| Formula | Space group | System | Method | Remark | Result | lab value |
|---|---|---|---|---|---|---|
| (001)-oriented Br2Na4O surface | No. 139 | 21.8 Å film | HSE06@PBE | - | theoretical energy band gap 3.77 eV | - |
| (110)-oriented B2 AlPt surface | No. 221 | 10.9 Å film | optB88-vdW | doubtful: it includes the strain energy of another functional's geometry | surface energy σ 1.10 J/m² | - |
| Al4HfZrC5 (aluminum hafnium zirconium carbide) | No. 8 | Sn(Al) (site 2 of 4), 1 in 12 | PET-OMat-S (machine-learned potential) | - | ΔE_sub 2.12 eV | - |
| cubic antiperovskite ClNa3O | - | V(Na)^0, 35-atom cell | LDA | - | average outward breathing displacement of the defect's nearest neighbours 0.052 Å; largest displacement of a host atom 0.440 Å | - |
| Ta3MoW2N6 (tantalum molybdenum tungsten nitride) | No. 143 | - | PET-OMat-S (machine-learned potential) | - | bulk modulus B0 336 GPa | - |
| Nb2C | - | (10-10) film, about 8 Å thick, with Mo for the outermost Nb | GGA-PBE | - | theoretical energy band gap 0.00 eV | - |
| galena (lead(II) sulfide) | - | V(S)^0, 32-atom cell, Pb-rich | GGA-PBE | - | ΔEf 0.98 eV | - |
| SnO2 | P6422 | - | MACE-MPA-0 (machine-learned potential) | - | mean atomic volume 23.0 Å^3/atom | SnO2 (P42/mnm): volume 11.92 Å³/atom (diffraction) |
| Mn2Co2AlIn3 | Fmmm | - | GGA-PBEsol | - | net magnetic moment μ 0.92 μB/atom | - |
| TaWSe4 (tantalum tungsten selenide) | No. 164 | - | r²SCAN+D3(BJ) | - | electronic DOS in a window of about ±0.4 eV centered on the Fermi energy 0.340 states/eV per atom | - |
| iron | No. 225 | Cu(Fe), 1 in 27 | GGA-PBE | doubtful | electronic DOS in a window of about ±0.4 eV centered on the Fermi energy 1.576 states/eV per atom | - |
| O4SiSn | No. 65 | Sn(Si)^0, 24-atom cell, from the pure elements | GGA-PBEsol | doubtful | ΔEf 3.11 eV | - |
| Ga3Al2As5 (gallium aluminum arsenide) | No. 8 | V(As)^0 (site 2 of 3), 30-atom cell | GGA-PBE | - | average outward breathing displacement of the defect's nearest neighbours -0.231 Å; largest displacement of a host atom 0.372 Å | - |
| dihafnium sulfide | No. 194 | - | GGA-PBE | - | a 3.382 Å; unit-cell parameter c 11.79 Å | a = 3.377, c = 11.851 Å (powder, X-ray diffraction) |
| NbW2S6 (niobium tungsten sulfide) | No. 8 | 2D form, 1 layer | PBE+D3(BJ) | - | average nearest-neighbor distance 2.416 Å; thickness excluding van der Waals radii 3.148 Å; a 3.220 Å; lattice parameter b 16.76 Å | - |
| BiSbSe3 | - | 2D form | GGA-PBE | - | average nearest-neighbor distance 2.816 Å; thickness excluding van der Waals radii 6.988 Å; a 4.115 Å; lattice parameter b 7.176 Å; mean interatomic distance between selenium and its 3 nearest neighbouring atoms 2.904 Å | - |